Calculations on BaWAs₃ in C2/m, No. 12 (P = 3 GPa) with r2SCAN yield a calculated band-gap energy of 0.00 eV.

Calculations on Mg₃Mn₂HgS₆ in P3m1, No. 156 with vdW-DF (remark: not the ground state) yield a net spin moment of 0.83 μ_B/atom.

With MACE-MPA-0 (machine-learned potential), we obtain for NbMoAgAl₅ in Pmm2, No. 25 a cell volume per atom of 15.5 Å³/atom.

With PET-OMat-S (machine-learned potential), we obtain for γ-WO₃ (-3% strain along the [100] axis, no transverse cell relaxation) (remark: without LO-TO splitting) an ω_max(Γ) of 1007 cm-1.

Calculations on Ge3STe5 in P3m1 (on the lattice of Zr3STe5) with LDA yield an electronic density of states near the Fermi level (within about 0.2 eV) of 0.612 states/eV per atom.

With PET-OMat-S (machine-learned potential), we obtain for Sr₃Ca₃Pt₃Ag₂Au in C2, No. 5 (biaxially strained by +2.4% in the (100) plane) an energy difference ΔE with respect to the unstrained lattice of 7.894 meV per atom and a ⟨σ∥⟩ (tension positive) of 1.875 GPa.

Calculations on ordered Cd₀.₅Zn₀.₅Te in Pmm2, No. 25 (biaxially strained by -1% in the (001) plane) with HSE06 yield a unit-cell parameter a of 4.434 Å, a b-axis lattice constant of 4.434 Å, a unit-cell parameter c of 19.41 Å, a crystal density of 5.653 g/cm³, an average distance from each atom to its closest neighbor of 2.721 Å and a minimum first-shell coordination distance d_min of Te of 2.673 Å.

Calculations on ScGe2SbSeS4 in Cm with LDA yield a cell volume per atom of 21.5 Å³/atom.

Calculations on HfCoNiSi₃ in R3m, No. 160 with LDA yield a calculated band-gap energy of 0.00 eV.

With PET-OMat-S (machine-learned potential), we obtain for Li2NaInCl6 in R3 (-2.4% biaxial strain in the (10-10) plane) a frequency of the lowest Γ-point optical mode (negative values denote imaginary frequencies) of 77.21 cm-1.

Calculations on BeSiP₂ in Pna2₁, No. 33 with r2SCAN (remark: without LO-TO splitting) yield an ω_max(Γ) of 589 cm-1.

With LDA, we obtain for SnZn4Se5 in I-4 a calculated direct gap Eg,dir of 1.363 eV.

Calculations on AgCuCdSiTe₄ in I-4, No. 82 with LDA yield a cell volume per atom of 28.1 Å³/atom.

With HSE06+D3, we obtain for N in C222₁, No. 20 (P = 3 GPa) a cell volume per atom of 15.7 Å³/atom.

Calculations on Rb₂PdHg₂Cl₈ in C2/m, No. 12 (strained +0.75% in shear between [010] and [001]) with r2SCAN+SOC yield an energy difference ΔE with respect to the unstrained lattice of 0.022 meV per atom and a tangential stress of 0.025 GPa.

Calculations on ordered Hg₀.₇₅Zn₀.₂₅Te in R3m, No. 160 with PBEsol yield a frequency of the lowest Γ-point optical mode (negative values denote imaginary frequencies) of 19.14 cm-1.

Calculations on HfMoGe in Pnma, No. 62 (+1.5% strain along the [010] axis, no transverse cell relaxation) with r2SCAN+D3(BJ) yield an electronic density of states near the Fermi level (within about 0.4 eV) of 0.413 states/eV per atom, an energy difference ΔE with respect to the unstrained lattice of 2.898 meV per atom and a uniaxial normal stress (compression negative) of 3.662 GPa.

With r2SCAN, we obtain for CaAg₂In in I4/mmm, No. 139 a unit-cell parameter a of 4.947 Å, a unit-cell parameter c of 7.017 Å, a crystal density of 7.167 g/cm³, an average distance from each atom to its closest neighbor of 3.033 Å and a mean bond length at the Ag site for 8-fold coordination of 3.033 Å.

With N12, we obtain for B1 AlN ((111) plane strained biaxially by -1.5%, remaining dimensions unchanged) a calculated direct gap Eg,dir of 6.364 eV. In the lab, AlN (F-43m) shows a smallest direct gap of 5.93 eV (film, spectroscopic ellipsometry).

With PBEsol, we obtain for ordered In₀.₂Al₀.₈N in R-3m, No. 166 (biaxially strained by +0.8% in the (0001) plane) an energy difference ΔE with respect to the unstrained lattice of 2.274 meV per atom and a ⟨σ∥⟩ (tension positive) of 4.851 GPa.

With r2SCAN, we obtain for GaB₃N₄ in P-43m, No. 215 an electron effective mass of 0.48 m_e.

With MN15, we obtain for InGaSSe in Cm, No. 8 a calculated direct gap Eg,dir of 3.667 eV.

With HISS, we obtain for YTiPdCu in F-43m, No. 216 a net spin moment of 0.51 μ_B/atom.

Calculations on Ta₂GaC MAX phase (biaxially strained by -2.4% in the (0001) plane) with MS-PBEl yield an electronic density of states near the Fermi level (within about 0.2 eV) of 0.350 states/eV per atom, an energy difference ΔE with respect to the unstrained lattice of 15.58 meV per atom and a ⟨σ∥⟩ (tension positive) of -7.795 GPa.

With PBEsol, we obtain for RbLiZnS₂ in C2/c, No. 15 ((100) plane strained biaxially by +4.5%, remaining dimensions unchanged) an energy difference ΔE with respect to the unstrained lattice of 21.86 meV per atom and a ⟨σ∥⟩ (tension positive) of 3.247 GPa.

Calculations on TaPd₂ in Immm, No. 71 (biaxially strained by -1.5% in the (100) plane) with r2SCAN yield a cell volume per atom of 15.4 Å³/atom. When unstrained TaPd2 (Immm) is measured, the volume is 15.36 Å³/atom (diffraction).

With r2SCAN, we obtain for BaSrGa₂Al₂ in P4mm, No. 99 a unit-cell parameter a of 4.445 Å, a unit-cell parameter c of 8.040 Å, a crystal density of 4.373 g/cm³ and an average distance from each atom to its closest neighbor of 2.913 Å.

Calculations on K₂CuI in Cmcm, No. 63 with PET-MAD-S 1.6 (machine-learned potential) yield a bulk modulus K of 10 GPa.

With PET-OMat-S (machine-learned potential), we obtain for LiCu₂N₂ in I4/mmm, No. 139 a frequency of the lowest Γ-point optical mode (negative values denote imaginary frequencies) of -100.8 cm-1.

Calculations on K₂AlH₅ in P4/mmm, No. 123 with HSE06 yield a calculated band-gap energy of 3.28 eV.

With PBEsol, we obtain for Zr2ZnGa5 in Cmmm a frequency of the lowest Γ-point optical mode (negative values denote imaginary frequencies) of -28.64 cm-1.

Calculations on CdZn₃W₄O₁₆ in P2, No. 3 ((100) plane strained biaxially by +2%, remaining dimensions unchanged) with HISS yield a calculated band-gap energy of 5.13 eV.